Simulation summary

tellurium (space group #221), (001) surface plane, d_slab = 9.5 Å by HSE12s+SOC -> calculated band gap 0.0 eV; vs measured: bulk Te (hexagonal, P3121): band gap = 0.32 eV (electrical conductivity)
YIrGe (space group #62), (110) surface plane, d_slab = 3.6 Å by r²SCAN+SOC -> calculated band gap 0.0 eV
Pd4AgO8 (space group C2/m) by DFT-r2SCAN -> calculated band gap 0.0 eV
ZrGe2O6 (space group #162) by MS0 -> calculated band gap 4.2 eV
Ag4Ta3NbO12 (space group #229) by DFT-HSE06 -> calculated band gap 3.3 eV
Ag2Cu3, (101) film, about 8 Å thick, with Ir for the outermost Ag by rVV10 -> calculated band gap 0.0 eV
La2ZnIn (space group P4/mmm), (110) surface, 5.3 Å film by DFT-HSE06 -> calculated band gap 0.0 eV
CeIrGe3 (space group I4mm) by v2-sregTM -> calculated band gap 0.0 eV; vs measured: band gap = 0 eV (a metal, no gap)
Co2Ag (space group #164) by HISS -> calculated band gap 0.0 eV
CaZnGa3 (space group #119), (100) surface plane, d_slab = 4.2 Å by r²SCAN+D4 -> calculated band gap 0.0 eV
Bi4STe2Se3 (space group Cm) by HSE06+D3 -> calculated band gap 1.1 eV
TiBi2 (space group #70), (010) surface plane, d_slab = 10.1 Å by r²SCAN+D3(BJ)-ATM -> calculated band gap 0.0 eV
Ca3MgF8 (space group Pm-3m) by DFT-HSE06 -> calculated band gap 8.6 eV
Cu2MoSe4 (space group #121), nanosheet, 3-layer slab by DFT-HSE06 -> calculated band gap 1.7 eV
ScNbGe, film with its surfaces parallel to the (001) planes, thickness ≈ 7 Å, indices referred to the ordered cell, As substituted for the outermost Sc by WC -> calculated band gap 0.0 eV
Hf3RhAu2Al3 (space group #189), (10-10) surface plane, d_slab = 5.8 Å by DFT-PBEsol -> calculated band gap 0.0 eV
SnGeSi4 (space group I-4m2) by DFT-HSE06 -> calculated band gap 0.8 eV
Co2Ag3Al3 (space group #8), (010) surface plane, d_slab = 5.7 Å by DFT-HSE06 -> calculated band gap 0.0 eV
Ag4ZnIn2 (space group #12), (100) surface plane, d_slab = 11.9 Å by DFT-PBEsol -> calculated band gap 0.0 eV
TiPdP (space group #62), (001) surface plane, d_slab = 7.3 Å by DFT-r2SCAN -> calculated band gap 0.0 eV
Sc4Zr (space group #87) by DFT-HSE06 -> calculated band gap 0.0 eV
Zr2Nb2Fe4AsP3 (space group #6) by DFT-HSE06 -> calculated band gap 0.0 eV
Cs2PdS2 (space group #71), (010) surface plane, d_slab = 14.7 Å by mTASK -> calculated band gap 1.4 eV
RbAlPH (space group #186), (11-20) surface plane, d_slab = 4.0 Å by HLE17 -> calculated band gap 2.9 eV
Sc2Ta3C4 (space group #12) by optB88-vdW -> calculated band gap 0.0 eV
ScGeTaO6 (space group #102), (100) surface plane, d_slab = 7.0 Å by HSEsol -> calculated band gap 4.4 eV
CdSnGe2O6 (space group #15), (010) surface plane, d_slab = 10.0 Å by DFT-HSE06 -> calculated band gap 2.4 eV
LaRh2P2 (space group P4/nmm), (100) surface, 12.5 Å film by r²SCAN+SOC -> calculated band gap 0.0 eV
SrZnBiSb (space group #139), (100) surface plane, d_slab = 4.5 Å by DFT-HSE06 -> calculated band gap 0.9 eV
VW3N4 (space group #44), (100) surface plane, d_slab = 5.7 Å by DFT-r2SCAN -> calculated band gap 0.0 eV
Sc2AgGa2 (space group #127) by DFT-PBEsol -> calculated band gap 0.0 eV
CaHgI2 (space group #166), (11-20) surface plane, d_slab = 11.0 Å by DFT-r2SCAN -> calculated band gap 3.4 eV